Simulation summary

Compound	Symmetry	Case	Functional	Remark	Result	experiment
cubic perovskite AlLaO3	-	-	r2SCAN meta-GGA	-	formation energy -3.62 eV/atom	AlLaO3 (R-3c): formation enthalpy -3.7185 eV/atom (298 K)
Cu2ClF	P4/mmm	-	SevenNet-l3i5 (machine-learned potential)	doubtful: it relaxed to a cell whose proportions differ from the given one's by over 8%	formation energy -0.54 eV/atom	-
SrRuO3	Pnma	+2.4% biaxial strain in the (100) plane	r2SCAN meta-GGA	-	density of states within about 0.4 eV of the Fermi level 0.843 states/eV per atom; energy relative to the unstrained cell 10.59 meV/atom; mean in-plane stress, positive in tension 6.148 GPa	-
NbS8W3	Pmm2	on the lattice of NbW3Se8	DFT-LDA	-	theoretical band gap 0.00 eV	-
MoNaSe3	Pm-3m	-	PET-MAD-S 1.6 (machine-learned potential)	without LO-TO splitting	highest zone-center phonon frequency 193 cm-1	-
NbO6Pb2Zr	P4/mmm	-	r2SCAN meta-GGA	-	density 8.295 g/cm³; mean distance to the nearest neighbour 2.203 Å; lattice constant a 5.815 Å; lattice constant c 4.112 Å; mean distance from the Nb site to its 6 nearest neighbours 2.024 Å	-
GeRu	Pm-3m	-	DFT-LDA	-	longitudinal speed of sound in a polycrystal 5.797 km/s; transverse speed of sound in a polycrystal 2.814 km/s; elastic Debye temperature 397.6 K	-
Mg2Si2Zn	P2/c	-	PET-OMAD-S (machine-learned potential)	-	bulk modulus 59 GPa	-
MgZnO2	Pmc21	-1% uniaxial strain along [100]	PET-OMat-S+D3(BJ) (machine-learned potential)	-	lowest optical phonon at the zone centre (negative if imaginary) 97.18 cm⁻¹	-
AuCl2Cu	P4/mmm	-	DFT (PBE)	without LO-TO splitting	highest zone-center phonon frequency 417 cm-1	-
PtSiTi	F-43m	-1.6% biaxial strain in the (001) plane	DFT (PBE)	-	energy relative to the unstrained cell 5.577 meV/atom; mean in-plane stress, positive in tension -3.277 GPa	-
Ga3InSe4	P3m1	-0.75% uniaxial strain along [11-20]	PBE+D3(BJ)	-	volume 25.5 Å³/atom	-
HfSnS4	P-3m1	+1.2% biaxial strain in the (0001) plane	GW (G0W0 from PBE)	-	theoretical band gap 1.84 eV	-
hcp Fe	P63/mmc	-	DFT (PBEsol)	-	density 9.472 g/cm³; mean distance to the nearest neighbour 2.376 Å; lattice constant a 2.428 Å; lattice constant c 3.836 Å; mean distance from the Fe site to its 12 nearest neighbours 2.402 Å	Fe (cubic): density 7.8672 g/cm³ (single crystal, 298 K)
wurtzite aluminium antimonide	-	-	DFT (PBE)	-	volume 30.5 Å³/atom	AlSb (F-43m): volume 28.86 Å³/atom (diffraction)
O4TiV	I-4m2	+1% uniaxial strain along [001]	DFT (PBE)	-	mean transverse strain -0.285 %	-